Task: estimate the the learned potential PET-MAD, at its own relaxed structure and not DFT's result for the zirconium platinum silicide Zr16Pt6Si7 (space group Fm-3m).
Answer: MLIP-relaxed volume 19.80 Å3/atom, E_f (MLIP energies, MLIP-relaxed geometries) -0.669 eV atom⁻¹ and ML-potential decomposition energy (negative if stable, all structures relaxed with the same potential) 387 meV per atom

Q: What does r2SCAN+rVV10 give for the lithium manganese zinc phosphide LiMn2Zn2P3 (space group P3m1)?
A: The formation energy ΔEcp relative to the most competing phases is 58 meV per atom.

Experimentally, NaMnCrF6 (P321) has a volume of 12.98 Å³/atom (diffraction).
Q: What does PBE give for the sodium manganese chromium fluoride NaMnCrF6 (space group R3)?
A: The average volume per atom is 13.8 Å3/atom.

Q: What does r2SCAN+U give for KFeI4 (space group I41/a)?
A: The maximum magnetic moment on an individual atom is 3.85 Bohr magnetons, the magnetization is 0.00 T and the lowest energy among non-FM spin configurations, referenced to FM is -7 meV per magnetic atom.

As measured, Na2MgSn (P63/mmc) has a volume of 27.85 Å³/atom (293 K, diffraction).
Q: What does r²SCAN give for intermetallic Na2MgSn (space group F-43m)?
A: The average volume per atom is 24.2 Å3/atom.

Task: estimate the r²SCAN result for intermetallic ZrTa2ReOs2 (space group P4/mmm).
Answer: average volume per atom 16.5 Å3/atom

Q: What does r2SCAN+rVV10 give for LaCuCl4 (space group I41/a)?
A: The mass per unit volume is 4.01 g/cm³, the formation energy ΔEcp relative to the most competing phases is 37 meV per atom and the cohesive energy is 4.36 eV atom⁻¹.

Task: estimate the r²SCAN result for the neodymium rhodium indium boride NdRh6InB2 (space group P4/mmm) (remark: 4f moments left out; the magnetic order is undecided).
Answer: maximum magnetic moment on an individual atom 0.24 Bohr magnetons, magnetization 0.08 T, absolute DOS spin polarization at EF 12 % and lowest energy among non-FM spin configurations, referenced to FM 0.4 meV per magnetic atom